| Formula | Symmetry | measured | Method | G-modulus [GPa] | Young's modulus (Y) [GPa] |
|---|---|---|---|---|---|
| tetragonal Cr₅BeB₄ | P4/m, No. 83 | - | r²SCAN | 233.5 | 555 |
| Mn5O8 | C2/m | - | r2SCAN+U | 60 | 161 |
| Mo2C | Pbcn | shear modulus 139 GPa (ultrasonic pulse-echo), Young's modulus 351 GPa (ultrasonic pulse-echo) | r²SCAN | 156 | 400 |
| Gd2CoAl4Sn2 | I4/mmm | - | r²SCAN | 57 | 140 |